Rb2Zn5As4 (Cmcm): calculated and measured properties

Volume: calculated: r²SCANh 22.02 Å³/atom; r2SCAN 22.09 Å³/atom; r²SCAN+rVV10 21.69 Å³/atom | experiment: 22.12 Å³/atom (173 K, diffraction)